HSE06 run on scheelite-type CaMoO4 (space group I41/a), +2% biaxial strain in the (001) plane finished: calculated Eg^dir = 4.901 eV; vs experimental value: unstrained CaMoO4 (I41/a): band gap 3.87 eV (powder, optical band gap)
optB86b-vdW run on In2Al5P3As4 (space group R3m), -4.5% uniaxial strain along [0001] finished: calculated Eg^dir = 1.313 eV